Ca3PbH2 (Cmcm): theory against experiment

Volume. Measurements give 22.45 Å³/atom (296 K, diffraction). Calculations give 22.61 Å³/atom with DFT (PBE), 21.65 Å³/atom with WC, 22.17 Å³/atom with r2SCAN+SOC, 22.26 Å³/atom with DFT (r2SCAN), 22.43 Å³/atom with HISS, 21.51 Å³/atom with DFT (PBEsol), 22.45 Å³/atom with hybrid DFT (HSE06), 22.83 Å³/atom with SevenNet-l3i5 (machine-learned potential) and 22.3 Å³/atom with PET-MAD-S 1.6 (machine-learned potential).